First-principles data

At the PET-OMat-S (machine-learned potential) level, Hf2Zr5N7 (hafnium zirconium nitride) (C2/m) ((010) in-plane biaxial strain of -1.2%) shows a volume of 11.8 Å³ per atom. At the SevenNet-l3i5 (machine-learned potential) level, HfZrTi2Si4 (hafnium zirconium titanium silicide) (Pm) ((010) in-plane biaxial strain of +3%) shows a volume of 16.8 Å³ per atom. According to DFT-PBE, Al3PAs2 (P3m1) has a lattice constant a of 4.002 Å, a lattice constant c of 9.804 Å, a density of 3.196 g/cm³ and a mean distance to the nearest neighbour of 2.433 Å. According to DFT-r2SCAN, CoPdGe2 (cobalt palladium germanide) (P21) has a density of states within about 0.2 eV of the Fermi level of 0.471 states/eV per atom. According to optB88-vdW, HgZn3S3Se (P3m1) (ε_[1-100] = +1%, uniaxial) has a mean electron mass of 0.12 electron masses. At the DFT-r2SCAN level, Li2Zr2MnF14 (lithium zirconium manganese fluoride) (C2/m) shows a largest spin moment on one atom of 2.930 μB. According to MS2, a two-dimensional (2D) nanosheet of TaMoSe4 (tantalum molybdenum selenide) (under an in-plane biaxial strain of +2.4%) has a density of states within about 0.2 eV of the Fermi level of 0.494 states/eV per atom. At the DFT-PBEsol level, Cu2Ti3TeP6O24 (R3) ((0001) in-plane biaxial strain of -3%) (remark: doubtful: the cell isn't fully relaxed) shows a volume of 12.3 Å³ per atom. At the r2SCAN+D3(BJ) level, Sn2ZnO3 (Cmm2) shows a hole mass (harmonic mean over directions) of 0.390 m_e. According to MACE-MPA-0 (machine-learned potential), Rb3Cl2Br (P-6m2) (ε_[0001] = -1.2%, uniaxial) has an energy relative to the unstrained cell of 0.504 meV/atom and a uniaxial stress, positive in tension of -0.348 GPa. At the MACE-MPA-0 (machine-learned potential) level, WVO4 (tungsten vanadium oxide) (Cmmm) (ε_[100] = +1.2%, uniaxial) (remark: doubtful: it relaxed to a cell whose proportions differ from the given one's by over 8%) shows a volume of 11.6 Å³ per atom. At the GW (G₀W₀@PBEsol) level, GaAl2P3 (gallium aluminum phosphide) (I-4m2) ((100) in-plane biaxial strain of +1%) shows a computed band gap of 2.19 eV. At the DFT-PBEsol level, rhombohedral BiFeO3 (R3c) (+2.25% biaxial strain in the (0001) plane) shows a volume of 12.4 Å³ per atom. Experimentally, unstrained BiFeO3 (R3c) has a volume of 12.48 Å³/atom (diffraction). At the DFT (LDA) level, GaAlN2 (gallium aluminum nitride) (P3m1) ((11-20) in-plane biaxial strain of +1.5%) shows a volume of 10.9 Å³ per atom. According to PW91, YScN2 (yttrium scandium nitride) (P4/mmm) has a volume of 13.2 Å³ per atom. At the DFT (LDA) level, Zr2TiGeO8 (Cm) (+3% biaxial strain in the (100) plane) shows a mean electron mass of 1.28 electron masses.